First-principles data

When Sn<sub>2</sub>Pb<sub>3</sub>O<sub>7</sub> (Cmcm, #63) is calculated with DFT-PBEsol, the volume is 14.5 A^3/atom. When Y2Co2Al2O9 (Pbam) is calculated with PBE+U, the volume is 12.3 A^3/atom. When NiFe (R-3m, #166) is calculated with DFT-PBE, the volume is 11.4 A^3/atom. In experiments on NiFe (P4/mmm), the volume is 11.49 Å³/atom (diffraction). We ran DFT-PBE on CaB<sub>2</sub>SnO<sub>6</sub> (R-3, #148) (under biaxial strain of -0.5% in the (10-10) plane) and found that its volume is 11.3 A^3/atom. As measured, unstrained CaB2SnO6 (R-3) has a volume of 10.96 Å³/atom (diffraction). We ran DFT (LDA) on InN (P-6m2, #187) (initial structure: WC type) and found that its volume is 12.6 A^3/atom. Experimentally, InN (P63mc) has a volume of 15.39 Å³/atom (diffraction). We ran PET-MAD-S 1.6 (machine-learned potential) on AlGa<sub>3</sub>N<sub>3</sub>P (Cm, #8) (-1% uniaxial deformation along [001]) and found that its volume is 13.1 A^3/atom. We ran DFT (LDA) on ordered ZnSe<sub>0.5</sub>Te<sub>0.5</sub> (R3m, #160) and found that its volume is 24.6 A^3/atom. We ran SevenNet-0 (machine-learned potential) on NbVO<sub>4</sub> (Imm2, #44) (remark: doubtful: it relaxed to a cell whose proportions differ from the given one's by over 8%) and found that its volume is 18.9 A^3/atom.